Task: estimate the WC result for an In-on-Hg substitution (InHg) (4-fold site) in PbHg2Zn3Se6 (space group Cm) (1 out of 6).
Answer: computed max. energy gap near EF 1.091 eV and computed HOMO-LUMO gap 0.000 eV

Task: estimate the DFT-PBE result for NiAs-type CrSb(11-20) surface (8.0 Å slab).
Answer: net magnetic moment μ 1.50 Bohr magnetons per atom

Q: What does DFT (LDA) give for a sheet of TaWSe4 (space group C2/m) (1 layer) (remark: doubtful: it includes the strain energy of another functional's geometry)?
A: The E_form is -0.58 eV atom⁻¹.

Q: What does DFT-PBE give for FeSi-type PtGa(001) surface (7.5 Å slab)?
A: The mean NN distance is 2.566 Å, the distance between the top and bottom atomic planes of the slab is 5.710 Å and the shortest interatomic distance is 2.531 Å.

Task: estimate the PET-OMAD-S (machine-learned potential) result for PdS2 (space group Pbca).
Answer: volume per atom 18.6 Å^3/atom
In the lab, it shows a volume of 18.99 Å³/atom (diffraction).

Q: What does PBE+D3(BJ) give for a free-standing 2D crystal of ordered BiSbSe0.5Te2.5 (space group Pm) (1L) (remark: doubtful)?
A: The electron affinity χ is 4.23 eV.

Q: What does HSE06@PBE give for a free-standing 2D crystal of ordered In0.5Ga0.5S0.5Se0.5 (space group P3m1) (2 monolayers) (remark: doubtful)?
A: The electron affinity χ is 3.86 eV.

Q: What does revTPSS give for a neutral Cd vacancy (VCd) (4-fold site) in Cd2PI (space group P3m1) (36-atom simulation cell, with respect to the elemental phases) (remark: doubtful: it includes the strain energy of another functional's geometry)?
A: The defect formation energy is 0.66 eV.

Q: What does DFT (LDA) give for a neutral Al vacancy (VAl) in Ga2AlN3 (space group P3m1) (supercell of 24 atoms) (remark: doubtful: the moment doesn't fit the electron count, so bands are partly filled on this k-mesh)?
A: The net magnetic moment of the simulation cell (spin only) is 1.876 Bohr magnetons and the largest single-site spin moment (m_max) is 0.240 Bohr magnetons.

Q: What does WC give for orthorhombic NiGe?
A: The E_form is -0.30 eV atom⁻¹.

Task: estimate the DFT-r2SCAN result for SrPbHfTiO6 (space group I-4) (remark: doubtful: the cell and its end members may not have kept one structure).
Answer: E_mix (ref. Sr2HfTiO6 and Pb2HfTiO6, both I4/m) -0.592 meV/atom

Task: estimate the r2SCAN+SOC result for the (0001) surface of C40 TaSi2 (space group P6222) (11.0 Å film).
Answer: work function 4.21 eV
In experiments on TaSi2 (P6422), the work function is 4.75 eV.

Task: estimate the DFT (LDA) result for a (11-20) slab of ordered GaP0.5Sb0.5 (parent-cubic {110} orientation, with a thickness of about 8 Å).
Answer: a 7.014 Å, b lattice parameter 7.044 Å, mean NN distance 2.398 Å and geometric thickness (center to center of the outermost atoms) 7.149 Å

Task: estimate the DFT-PBEsol result for AuCuSn2(11-20) surface (space group P-3m1) (8.5 Å slab).
Answer: work function 4.59 eV

Task: estimate the GFN1-xTB (tight binding) result for ordered Sn0.2Si0.3Ge0.5 (space group C2).
Answer: bulk modulus K 74 GPa

Q: What does DFT-PBEsol give for ordered SrZr0.5Ti0.5O3(100) surface (space group I4/m) (8.4 Å slab)?
A: The electron affinity χ is 3.12 eV.